First-principles data

half-Heusler FeSbTa; r2SCAN; mean atomic volume 17.2 Å³ per atom
cesium hexafluoroniobate (space group P63/mmc, #194); HSE06; mean atomic volume 30.0 Å³ per atom; vs experimental value: CsNbF6 (R-3): volume 18.22 Å³/atom (diffraction)
Na4GeS4 (space group P-421c); r2SCAN; mean atomic volume 22.6 Å³ per atom
CsK3Te (space group Pm-3m); r2SCAN+rVV10; mean atomic volume 65.5 Å³ per atom
La3Ni3Y4 (space group P63mc, #186); PBEsol; mean atomic volume 25.2 Å³ per atom
vanadium(II) fluoride (space group Pbca, #61); r2SCAN+U+rVV10; mean atomic volume 12.7 Å³ per atom; vs experimental value: VF2 (P42/mnm): volume 12.44 Å³/atom (diffraction)
Na2Zn2Si2O7 (space group C2); r2SCAN; mean atomic volume 12.7 Å³ per atom
MnNiP (space group Pnma, #62); r2SCAN; mean atomic volume 11.9 Å³ per atom
gallium tribromide (space group I222, #23); r2SCAN+D4; mean atomic volume 32.8 Å³ per atom; vs experimental value: GaBr3 (P21/c): volume 32.76 Å³/atom (diffraction)
NdCuSi (space group P63/mmc); PBE; mean atomic volume 20.4 Å³ per atom; vs experimental value: volume 20.01 Å³/atom (diffraction)
Cl6PdPt2 (space group C2/m, #12); r2SCAN+rVV10; mean atomic volume 22.6 Å³ per atom
germanium phosphide (space group I4mm, #107); r2SCAN+rVV10; mean atomic volume 17.8 Å³ per atom; vs experimental value: GeP (C2/m): volume 20.75 Å³/atom (90 K, diffraction)
AlGaO4Si (space group P63, #173); r2SCAN; mean atomic volume 14.4 Å³ per atom
CsF5Zr (space group Imma, #74); r2SCAN; mean atomic volume 20.0 Å³ per atom
CoFeH2O4 (space group P-1, #2); r2SCAN; mean atomic volume 7.5 Å³ per atom
RbCuHgTe2 (space group I-4m2); HSEsol; mean atomic volume 29.7 Å³ per atom
Ni3P2Sn (space group Cmc21, #36); r2SCAN; mean atomic volume 13.7 Å³ per atom
Ba2Ca3Li (space group P63/mmc, #194); r2SCAN; mean atomic volume 49.0 Å³ per atom
Fe5La3O12 (space group R3, #146); r2SCAN; mean atomic volume 11.7 Å³ per atom
Ag2Cd4PdPt (space group P4/mmm, #123); r2SCAN+rVV10; mean atomic volume 17.5 Å³ per atom
niobium oxide dichloride (space group C2, #5); PBE; mean atomic volume 24.3 Å³ per atom
FeLaMnP2 (space group I-4m2, #119); r2SCAN; mean atomic volume 17.4 Å³ per atom
Bi4Al3I13 (space group Cm); r2SCAN+D4; mean atomic volume 44.5 Å³ per atom
sodium lutetium sulfide (space group I41/amd, #141); r2SCAN; mean atomic volume 21.1 Å³ per atom; vs experimental value: NaLuS2 (R-3m): volume 21.69 Å³/atom (300 K, diffraction)